DFT results

ordered Mg$_{0.2}$Zn$_{0.8}$O (10$\bar{1}$0) (#156) by r2SCAN+rVV10 → surface energy γ 1.4 J/m^2
TlPd$_{3}$ (#221) by r2SCAN → mean atomic volume 17 Å³ per atom; vs experimental value: TlPd3 (I4/mmm): volume 16.11 Å³/atom (diffraction)
DyGdC$_{4}$ (#65) by PBEsol → shear elastic modulus 45 GPa, tensile modulus 120 GPa
Ga$_{3}$YN$_{4}$ (#8) by r2SCAN+rVV10 → shear elastic modulus 55 GPa, tensile modulus 149 GPa
Sc$_{2}$YN$_{3}$ (#164) by HSE06 → calculated band gap E$_{g}$ 0.9 eV
MoZr$_{2}$Si$_{2}$ (111) (#127) by r2SCAN → surface energy γ 2.3 J/m^2
Pd8Bi (I4/mmm), (301) surface by RPBE → hydrogen adsorption energy calculated with the RPBE functional -0.48 eV
La3Ag4In4 (Immm) by r2SCAN → net spin moment 0.0 μB/atom